Simulation summary

* Ba2MnO4 (001) (space group Pnma, No. 62), slab: large: RPBE (remark: relaxed again into space group P2_1/c, with a volume 10% larger than its try's) RPBE ΔE_ads(*S) -0.62 eV
* Sr2MnSi2O7 (space group P-421m): r2SCAN+U+rVV10 volume per atom 14.1 A^3/atom [experiment: volume 14.21 Å³/atom (293 K, diffraction)]
* TaMoTe4 (space group Pmn21): r²SCAN net spin moment 0.00 μ_B/atom
* B2 ScIr (space group Pm-3m), (100) surface: r2SCAN+rVV10 WF 3.72 eV
* thortveitite-type magnesium pyroarsenate (space group C2/m, No. 12): r2SCAN+U shear modulus μ 56 GPa, E 146 GPa
* Ag2CdGeSe4 (space group I-4, No. 82): HSE calculated Eg^dir 1.17 eV, calculated SOC-corrected band gap 1.09 eV, density ρ 5.56 g/cm^3, signed distance to the hull of all other phases (positive above) -13 meV atom⁻¹
* Cs4RuO4 (space group C2/m, No. 12): r²SCAN density ρ 5.22 g/cm^3, signed distance to the hull of all other phases (positive above) -10 meV atom⁻¹, cohesion energy 3.62 eV/atom
* LiCu7In8S16 (space group I-4): r2SCANh density ρ 4.58 g/cm^3, signed distance to the hull of all other phases (positive above) 1 meV atom⁻¹
* Mg2InSbN4 (space group Pmn21, No. 31): HSE net spin moment 0.00 μ_B/atom
* MnNi6As (space group Fm-3m): r²SCAN maximum on-site magnetic moment 3.56 μB, magnetisation μ0M 0.89 T, magnitude of the spin polarization at the Fermi level 25 %, energy of the lowest non-ferromagnetic order relative to the ferromagnetic state 33 meV per magnetic atom
* Ba7HfN6 (space group Pbcn, No. 60): r2SCAN+rVV10 calculated VBM–CBM gap 1.61 eV
* BiAsSe (space group Pnma): r2SCAN+rVV10 K0 35 GPa
* B2 ScAl (space group Pm-3m), (211) surface: r²SCAN E_surf 1.50 J/m²
* Fe6AlGe (space group P4/mmm, No. 123): r²SCAN K0 159 GPa
* Na3Au2Sn (space group Fmm2, No. 42): r²SCAN density ρ 6.91 g/cm^3, signed distance to the hull of all other phases (positive above) 26 meV atom⁻¹, cohesion energy 2.56 eV/atom, DOS at EF 0.24 per eV per atom
* Lu2Co2P2N (40-1) (space group C2/m, No. 12): r²SCAN WF 3.93 eV
* LiSc3O4 (001) (space group I4/mmm, No. 139): r2SCAN+rVV10 E_surf 1.31 J/m²
* Bi3InO6 (space group P-1, No. 2), spin-unpolarized: r2SCANh calculated Eg^dir 3.30 eV, density ρ 8.36 g/cm^3
* brownmillerite Sr2In2O5 (space group Ima2), start: r²SCAN: GW (G0W0@r2SCAN) calculated VBM–CBM gap 2.89 eV
* YInTe3 (space group R3m, No. 160): the study of doping limits (r2SCAN+rVV10, against HSE06's band edges) lowest Fermi level attainable by p-type doping, referenced to the VBM -0.03 eV
* Ba12Ru3MoO28 (space group P1): r²SCAN volume per atom 16.3 A^3/atom
* Ta4MoAs4 (space group I4/m), (120) surface: r²SCAN E_surf 1.33 J/m²
* Ruddlesden-Popper Sr3Cr2O7: HSE maximum on-site magnetic moment 1.63 μB, magnetisation μ0M 0.00 T
* rubidium dichromate (space group C2/c, No. 15): r²SCAN shear modulus μ 9 GPa, E 24 GPa
* LiCuO (space group I4/mmm, No. 139): HSE calculated VBM–CBM gap 2.43 eV
* pseudobrookite Sc2TiO5: r2SCAN+U net spin moment 0.00 μ_B/atom
* SrPbGeO4 (011) (space group P212121, No. 19): r2SCAN+rVV10 (remark: about 0.7 eV more on a face of like energy) electron affinity at the semilocal level 2.03 eV, depth of the valence band maximum below the vacuum level in semilocal DFT 5.99 eV
* Be8Cd7ZnSn16P32 (space group P-4): r2SCANh volume per atom 22.2 A^3/atom
* Ti2TaC2 (space group C2/c, No. 15), B_i defect: r²SCAN binding energy of a single interstitial B atom 1.25 eV, relaxation volume of one B interstitial 3.5 Å3, difference in total cell magnetic moment (with minus without one interstitial B atom) 0.00 μB
* Ta3GaC (space group Cmcm, No. 63), pH: 7: a Pourbaix diagram (r2SCAN, with tabulated energies of ions and oxides) Gibbs free energy relative to the stable Pourbaix phases at 1.23 V and pH 7 7.32 eV/atom, atomic fraction lost to dissolution or gas evolution at pH 7 and 1.23 V (excluding O and H) 20 %, volume of oxygen-bearing solid decomposition products relative to the original volume at 1.23 V and pH 7 2.0
* In4As3Te (space group I-42m, No. 121): r2SCAN+rVV10 shear modulus μ 9 GPa, E 26 GPa
* MgGaAlO4 (space group Imma, No. 74), ion: H, by: interstitial, directions: 3: r2SCAN (on a learned potential's structures, which DFT didn't relax again where its forces were small, with any size correction from that potential's own relaxations) Em (H_i, 3D) 0.495 eV